DFT results

| compound | space group | system | functional | cell volume per atom [Å³/atom] | experimental value |
|---|---|---|---|---|---|
| NaMgAs | P4/nmm, tetragonal | under biaxial strain of -2% in the (001) plane | DFT-PBEsol | 22 | unstrained NaMgAs (P4/nmm): volume = 23.18 Å³/atom (diffraction) |